Simulation summary

orthorhombic W-Ru-Co-Ni compound WRuCoNi in No. 47, +1% equibiaxial strain in (001)
functional: r²SCAN
longest distance from Ni to its first shell of neighbours: 2.621 Å
strain normal to the (001) plane: -0.973 %

hexagonal Zr-Ag-Al compound ZrAgAl in No. 187, uniaxially strained by -0.75% along [0001]
functional: r²SCAN
lattice constant a: 4.512 Å
lattice constant c: 3.162 Å
density: 6.732 g/cm³
mean distance to the nearest neighbour: 2.753 Å
shortest distance from Ag to its first shell of neighbours: 2.605 Å
longest distance from Ag to its first shell of neighbours: 2.605 Å

tetragonal Ba-Mg compound Ba5Mg in No. 123
functional: r²SCAN
energy of formation: 0.00 eV per atom

trigonal titanium molybdenum aluminum carbide (Ti3MoAl2C2) in No. 156
functional: r²SCAN
volume: 13.6 Å³ per atom

ZnMoO4 in P2/c, -3% biaxial strain in the (100) plane
functional: DD-RSH-CAM
calculated band gap: 4.71 eV
experiment: unstrained ZnMoO4 (wolframite, P2/c): band gap 3.22 eV

tetragonal Pd-Ni-Sn compound PdNiSn4 in No. 123, at 4 gigapascals
functional: HSE06
lowest optical phonon at the zone centre (negative if imaginary): 80.53 cm⁻¹

trigonal Hf3SSe4Te in No. 156, +1% [11-20] uniaxial strain, lateral dimensions fixed
functional: r2SCAN+D3(BJ)
mean distance to the nearest neighbour: 2.662 Å
shortest distance from Te to its first shell of neighbours: 2.867 Å
longest distance from Te to its first shell of neighbours: 2.875 Å

Ni3Pb in Pm-3m
functional: PBEsol
remark: without LO-TO splitting
top optical phonon: 233 cm⁻¹

La2O2Se in I4/mmm, +1% biaxial strain in the (001) plane
functional: PET-OMat-S (machine-learned potential)
energy relative to the unstrained cell: 1.910 meV/atom
mean in-plane stress, positive in tension: 1.500 GPa

KLi2PO3S in Cm
functional: PBEsol
bulk modulus: 35 GPa

tetragonal Ni-Sn compound Ni3Sn in No. 139
functional: PBEsol
resistivity times mean free path, ρλ (in the basal plane): 12.69 10⁻¹⁶ Ω m²
resistivity times mean free path, ρλ (along c): 6.043 10⁻¹⁶ Ω m²

hexagonal hafnium gallium nitride (Hf2GaN) in No. 194
functional: GAM
volume: 15.6 Å³ per atom

hexagonal palladium silicide (Pd2Si3) in No. 194
functional: AM05
density of states within about 0.2 eV of the Fermi level: 0.274 states/eV per atom
shear modulus (Hill average): 30.13 GPa
Young's modulus (Hill average): 84.92 GPa
elastic constant C11: 183.8 GPa
elastic constant C12: 156.3 GPa
elastic constant C13: 112.7 GPa

CdZnSeTe in Pmm2
functional: LDA
volume: 27.4 Å³ per atom

2H-SnS2, at 4.5 gigapascals
functional: HSE06+D3(BJ)
calculated band gap: 1.93 eV
experiment: SnS2 (P-3m1) at ambient pressure: band gap 2.28 eV (single crystal, XPS and inverse photoemission)

monoclinic magnesium molybdenum selenide (MgMoSe4) in No. 15, -3% equibiaxial strain in (010)
functional: r2SCAN+rVV10
longest distance from Mo to its first shell of neighbours: 2.803 Å
strain normal to the (010) plane: 3.822 %

orthorhombic barium copper oxide (BaCu3O4) in No. 65, +1% equibiaxial strain in (010)
functional: r²SCAN
lattice constant a: 5.564 Å
lattice constant b: 10.92 Å
lattice constant c: 3.993 Å
density: 5.366 g/cm³
mean distance to the nearest neighbour: 2.035 Å
shortest distance from Ba to its first shell of neighbours: 2.828 Å
experiment: BaCu3O4 (Cmmm): a = 5.5, b = 10.98, c = 3.92 Å (diffraction, on the paper's own axes)

monoclinic magnesium lead tin telluride (MgPbSn2Te4) in No. 10
functional: HSE06
remark: doubtful: the gap is so narrow that the bands may be inverted
mean electron mass: 0.20 electron masses

FeCo2Ga in Fm-3m, +0.8% biaxial strain in the (001) plane
functional: HSE03
remark: without LO-TO splitting
top optical phonon: 256 cm⁻¹

CuAu-ordered Ga0.5Al0.5As in No. 115
functional: PET-MAD-S 1.6 (machine-learned potential)
energy of formation: -0.53 eV per atom

tetragonal Zr-Ti-Rh compound Zr2TiRh in No. 123
functional: LDA
density of states within about 0.2 eV of the Fermi level: 1.298 states/eV per atom
mean Fermi velocity: 2.704 10⁵ m/s

orthorhombic Ga2BP3 in No. 36, uniaxially strained by -0.75% along [010]
functional: PET-OMAD-S (machine-learned potential)
volume: 16.6 Å³ per atom

tetragonal Y-Cd-Cu compound YCdCu in No. 107
functional: r2SCAN+SOC
volume: 20.7 Å³ per atom

orthorhombic Zr-Pd-Al compound ZrPd2Al in No. 71
functional: r2SCAN+SOC
density of states within about 0.4 eV of the Fermi level: 0.550 states/eV per atom